First-principles data

trigonal NbWSe$_{3}$Te (P3m1, #156) | LDA | electronic DOS in a window of about ±0.2 eV centered on the Fermi energy: 0.516 states/eV per atom
TaNiGa2 (I4/mmm), on the lattice of TaNiAl2 | PBE | electronic DOS in a window of about ±0.2 eV centered on the Fermi energy: 1.136 states/eV per atom | ⟨v$_{F}$⟩: 2.327 10⁵ m/s | largest on-site spin moment: 0.000 μB
monoclinic GaAl$_{2}$ (C2/c, #15) | PBEsol | electronic DOS in a window of about ±0.2 eV centered on the Fermi energy: 0.380 states/eV per atom
MgNbC2 (P4/mmm) | r²SCAN | electronic DOS in a window of about ±0.2 eV centered on the Fermi energy: 0.465 states/eV per atom | ⟨v$_{F}$⟩: 4.875 10⁵ m/s
tantalum disulfide, two-dimensional structure, biaxially strained in plane by +0.8% | BLYP | electronic DOS in a window of about ±0.2 eV centered on the Fermi energy: 0.642 states/eV per atom | E$_{strain}$: 1.576 meV/atom | average in-plane stress (tensile positive): 0.801 N/m
antiperovskite Mn$_{3}$GaC, in the unit cell of Mn$_{3}$GaN | PBEsol | electronic DOS in a window of about ±0.2 eV centered on the Fermi energy: 0.703 states/eV per atom | electron spin polarization in an energy window around E$_{F}$: -36.34 % | largest on-site spin moment: 1.302 μB; vs measured: unstrained Mn3GaC (Pm-3m): ordered moment = 1.8 μB (for Mn, neutron diffraction)
rhombohedral Cd$_{2}$SSe (R$\bar{3}$m, #166) | LDA (remark: doubtful) | electronic DOS in a window of about ±0.2 eV centered on the Fermi energy: 0.153 states/eV per atom
hexagonal LaCrGe$_{3}$ (P6$_{3}$/mmc, #194) | LDA | electronic DOS in a window of about ±0.2 eV centered on the Fermi energy: 0.392 states/eV per atom | electron spin polarization in an energy window around E$_{F}$: -48.98 % | largest on-site spin moment: 1.386 μB; vs measured: ordered moment = 1.22 μB (for Cr, by neutron diffraction)
tetragonal Ta$_{2}$Se$_{5}$ (I4/mmm, #139) | PBE | electronic DOS in a window of about ±0.2 eV centered on the Fermi energy: 0.512 states/eV per atom | E − E(Cmmm): 111.3 meV/atom
B1 tantalum carbide | PW91 | electronic DOS in a window of about ±0.2 eV centered on the Fermi energy: 0.319 states/eV per atom | ⟨v$_{F}$⟩: 9.507 10⁵ m/s
Ti3VC4 (Pm-3m) | WC | electronic DOS in a window of about ±0.2 eV centered on the Fermi energy: 0.301 states/eV per atom
diamond cubic tin | PBEsol (remark: doubtful) | electronic DOS in a window of about ±0.2 eV centered on the Fermi energy: 0.070 states/eV per atom
ScAg2Mg (Fm-3m) | LDA | electronic DOS in a window of about ±0.2 eV centered on the Fermi energy: 0.733 states/eV per atom | ⟨v$_{F}$⟩: 4.893 10⁵ m/s
monoclinic TaMo$_{5}$ (P2/m, #10), ε = +3% along [010], all other strain components zero | LDA | electronic DOS in a window of about ±0.2 eV centered on the Fermi energy: 0.516 states/eV per atom | E$_{strain}$: 16.64 meV/atom | σ (uniaxial, tension positive): 11.86 GPa
rhombohedral YAgOSe (R3m, #160), in the unit cell of YAgOTe | PBEsol (remark: doubtful) | electronic DOS in a window of about ±0.2 eV centered on the Fermi energy: 0.020 states/eV per atom
orthorhombic PtAuNiAl (Pmmm, #47), P = 9 GPa | PBE (remark: doubtful) | electronic DOS in a window of about ±0.2 eV centered on the Fermi energy: 0.230 states/eV per atom